WMoS2Se2 in P3m1 (-2.4% biaxial strain in the (0001) plane) was studied in TASK, where its computed E_gap equals 0.98 eV. As measured, WMoS2Se2 (alloy, P63/mmc) has an optical gap of 1.74 eV (nanostructure, UV-Vis absorbance).